## HgZnSe$_{2}$ (space group P3m1, trigonal)
PBEsol results
V/N: 25.6 Å³/atom

## In$_{2}$AlP$_{3}$ (space group P3m1, trigonal)
PBE+D3(BJ) results
V/N: 23.8 Å³/atom

## Cd$_{2}$Hg$_{2}$S$_{3}$Se (space group P3m1, trigonal)
PBEsol results
V/N: 26.0 Å³/atom

## hexagonal close-packed rhenium
r²SCAN results
V/N: 14.7 Å³/atom
expt.: volume 14.71 Å³/atom (diffraction)

## NaCl-type stannous selenide, -0.75% uniaxial strain along [001]
PET-OMat-S (machine-learned potential) results
V/N: 27.6 Å³/atom
expt.: unstrained SnSe (Fm-3m): volume 27.27 Å³/atom (diffraction)

## Sn$_{2}$SSe$_{3}$ (space group P$\bar{3}$m1, trigonal), P-3m1 order with 12% unlike pairs
PBE+D3(BJ) results
V/N: 24.7 Å³/atom

## ScInAl2N4 (space group Pm)
PBEsol results
V/N: 12.6 Å³/atom

## Rh$_{5}$B$_{4}$ (space group P6$_{3}$/mmc, hexagonal)
r²SCAN results
V/N: 10.8 Å³/atom
expt.: volume 10.72 Å³/atom (diffraction)

## Zr$_{4}$Al$_{3}$C$_{6}$ (space group P6$_{3}$/mmc, hexagonal), +1.5% uniaxial strain along [0001]
MACE-MPA-0 (machine-learned potential) results
V/N: 12.6 Å³/atom

## In2PAs (space group R3m)
PBE results
V/N: 28.0 Å³/atom

## PtNi$_{3}$ (space group Pmmm, orthorhombic), +1.6% uniaxial strain along [010]
PBEsol results
V/N: 11.7 Å³/atom

## LiGaW2O8 (space group P2/c)
SevenNet-0 (machine-learned potential) results
V/N: 11.3 Å³/atom

## NiCu (space group P$\bar{3}$m1, trigonal)
SevenNet-l3i5 (machine-learned potential) results
V/N: 11.3 Å³/atom

## V4GaS8 (space group F-43m), +2.4% uniaxial strain along [001]
CHGNet 0.3.0 (machine-learned potential) results
V/N: 17.7 Å³/atom
expt.: unstrained V4GaS8 (F-43m): volume 17.34 Å³/atom (diffraction)

## W$_{3}$MoS$_{8}$ (space group Imm2, orthorhombic), -3% uniaxial strain along [100]
PBE+D3(BJ) results
V/N: 17.0 Å³/atom

## Li$_{2}$NbBiO$_{6}$ (space group R$\bar{3}$, rhombohedral), -3% biaxial strain in the (11-20) plane
r2SCAN+rVV10 results
V/N: 10.6 Å³/atom